Computed values

compound, space group, system, functional, result, measured
TaNbCN, P3m1, -, GGA-PBEsol, lattice parameter along the a axis 2.978 Å; c-axis lattice parameter 5.700 Å; ρ_calc 11.38 g/cc; average nearest-neighbor distance ⟨d_NN⟩ 2.227 Å, -
L10 PtZn, P4/mmm, -, GGA-PBE, lattice parameter along the a axis 2.877 Å; c-axis lattice parameter 3.534 Å; ρ_calc 14.79 g/cc; average nearest-neighbor distance ⟨d_NN⟩ 2.694 Å; shortest Pt nearest-neighbour distance 2.694 Å; first-shell Pt bond distance (max.) 2.877 Å, "a = 2.864, c = 3.51 Å (diffraction)"
SiO2, P6422, -1.2% uniaxial strain along [1-100], GGA-PBE, lattice parameter along the a axis 5.063 Å; c-axis lattice parameter 5.623 Å; ρ_calc 2.382 g/cc; average nearest-neighbor distance ⟨d_NN⟩ 1.621 Å; shortest O nearest-neighbour distance 1.621 Å; first-shell O bond distance (max.) 1.623 Å, "unstrained SiO2 (β-quartz, P6222): density 2.53 g/cm³; unstrained SiO2 (β-quartz, P6422): a = 5, c = 5.46 Å"
V3Fe12Al, P-6m2, -, GGA-PBE, lattice parameter along the a axis 5.058 Å; c-axis lattice parameter 8.359 Å, -
Hf2TiN3, P-3m1, -, GGA-PBE, lattice parameter along the a axis 3.152 Å; c-axis lattice parameter 15.36 Å; ρ_calc 11.23 g/cc; average nearest-neighbor distance ⟨d_NN⟩ 2.216 Å, -
FeNiGe2, Pmc21, -2.25% biaxial strain in the (001) plane, GGA-PBE, lattice parameter along the a axis 3.200 Å; b 5.897 Å; c-axis lattice parameter 5.660 Å; ρ_calc 8.078 g/cc; average nearest-neighbor distance ⟨d_NN⟩ 2.358 Å; shortest Ge nearest-neighbour distance 2.353 Å, -
MgCo3O4, P2/m, -3.6% uniaxial strain along [010], GGA-PBEsol, lattice parameter along the a axis 3.076 Å; b 2.760 Å; c-axis lattice parameter 8.325 Å; ρ_calc 6.257 g/cc; average nearest-neighbor distance ⟨d_NN⟩ 2.050 Å; shortest Mg nearest-neighbour distance 2.066 Å, -
ZrTaNbN3, Amm2, +0.75% uniaxial strain along [100], GGA-PBEsol, lattice parameter along the a axis 5.559 Å; b 3.007 Å; c-axis lattice parameter 15.64 Å; ρ_calc 10.34 g/cc; average nearest-neighbor distance ⟨d_NN⟩ 2.193 Å; shortest Zr nearest-neighbour distance 2.245 Å, -
Sn2Ge3Si3, Cm, -1.2% uniaxial strain along [100], GGA-PBEsol, lattice parameter along the a axis 26.52 Å; b 4.115 Å; c-axis lattice parameter 7.121 Å; ρ_calc 4.633 g/cc; average nearest-neighbor distance ⟨d_NN⟩ 2.433 Å; shortest Sn nearest-neighbour distance 2.538 Å, -
HfZrO4, Pc, -1% biaxial strain in the (010) plane, GGA-PBEsol, lattice parameter along the a axis 4.977 Å; b 5.268 Å; c-axis lattice parameter 4.997 Å; ρ_calc 8.460 g/cc; average nearest-neighbor distance ⟨d_NN⟩ 2.052 Å; shortest Hf nearest-neighbour distance 2.016 Å, -
w-BN, P63mc, -, GGA-PBE, lattice parameter along the a axis 2.553 Å; c-axis lattice parameter 4.221 Å; ρ_calc 3.460 g/cc; average nearest-neighbor distance ⟨d_NN⟩ 1.566 Å; shortest N nearest-neighbour distance 1.566 Å; first-shell N bond distance (max.) 1.581 Å, "a = 2.553, c = 4.228 Å (wurtzite, XRD), density 3.48 g/cm³ (wurtzite, 300 K)"
TaMoS4, -, sheet, GGA-PBEsol, lattice parameter along the a axis 3.232 Å; b 5.609 Å; average nearest-neighbor distance ⟨d_NN⟩ 2.414 Å; out-of-plane distance between the outermost atoms 3.112 Å, -
WMo2Si6, C222, -1% uniaxial strain along [100], GGA-PBEsol, lattice parameter along the a axis 4.532 Å; b 7.931 Å; c-axis lattice parameter 6.596 Å; ρ_calc 7.625 g/cc; average nearest-neighbor distance ⟨d_NN⟩ 2.556 Å; shortest Si nearest-neighbour distance 2.548 Å, -
VAlO3, R3c, spins ferromagnetic, GGA-PBE, lattice parameter along the a axis 4.941 Å; c-axis lattice parameter 13.44 Å; ρ_calc 4.416 g/cc; average nearest-neighbor distance ⟨d_NN⟩ 1.898 Å, -
InGa3Se4, P3m1, -1.5% uniaxial strain along [11-20], PBE+D3(BJ), lattice parameter along the a axis 3.833 Å; c-axis lattice parameter 16.12 Å; ρ_calc 5.229 g/cc; average nearest-neighbor distance ⟨d_NN⟩ 2.511 Å; shortest Se nearest-neighbour distance 2.488 Å; first-shell Se bond distance (max.) 2.614 Å, -
SnGeSi, Imm2, +0.8% biaxial strain in the (100) plane, r²SCAN, lattice parameter along the a axis 4.110 Å; b 12.61 Å; c-axis lattice parameter 5.942 Å; ρ_calc 4.732 g/cc; average nearest-neighbor distance ⟨d_NN⟩ 2.493 Å; shortest Sn nearest-neighbour distance 2.609 Å, -
DyNi3Au2, P6/mmm, -, GGA-PBE, lattice parameter along the a axis 8.857 Å; c-axis lattice parameter 4.286 Å, -
HfZrNbN3, I4mm, +1% biaxial strain in the (001) plane, GGA-PBEsol, lattice parameter along the a axis 3.193 Å; c-axis lattice parameter 13.43 Å; ρ_calc 9.810 g/cc; average nearest-neighbor distance ⟨d_NN⟩ 2.208 Å; shortest Zr nearest-neighbour distance 2.184 Å; first-shell Zr bond distance (max.) 2.322 Å, -
Pb3ZrTi2O9, Pmm2, -, GGA-PBEsol, lattice parameter along the a axis 3.958 Å; b 11.77 Å; c-axis lattice parameter 4.290 Å; ρ_calc 7.915 g/cc; average nearest-neighbor distance ⟨d_NN⟩ 2.017 Å, -
WMo5, P4/mmm, -, GGA-PBEsol, lattice parameter along the a axis 3.135 Å; c-axis lattice parameter 9.408 Å; ρ_calc 11.92 g/cc; average nearest-neighbor distance ⟨d_NN⟩ 2.714 Å; shortest Mo nearest-neighbour distance 2.712 Å; first-shell Mo bond distance (max.) 2.718 Å, -
Ca2Fe2Ge, C2, -, GGA-PBE, lattice parameter along the a axis 9.291 Å; b 5.732 Å; c-axis lattice parameter 9.011 Å; conventional unit-cell parameter β 120.8 °, -
Pb5STe4, I4/mmm, -, GGA-PBE, lattice parameter along the a axis 4.579 Å; c-axis lattice parameter 32.24 Å; ρ_calc 7.757 g/cc; average nearest-neighbor distance ⟨d_NN⟩ 3.151 Å; shortest S nearest-neighbour distance 2.977 Å; first-shell S bond distance (max.) 3.238 Å, -
PdPt3Ge4, Pm, +2.25% biaxial strain in the (010) plane, GGA-PBE, lattice parameter along the a axis 5.953 Å; b 3.607 Å; c-axis lattice parameter 6.353 Å; ρ_calc 11.96 g/cc; average nearest-neighbor distance ⟨d_NN⟩ 2.529 Å; shortest Ge nearest-neighbour distance 2.520 Å, -
HfSnP2I2, Pm, -3% biaxial strain in the (100) plane, PBE+D3(BJ), lattice parameter along the a axis 6.260 Å; b 3.758 Å; c-axis lattice parameter 6.814 Å; ρ_calc 6.354 g/cc; average nearest-neighbor distance ⟨d_NN⟩ 2.661 Å; shortest P nearest-neighbour distance 2.529 Å, -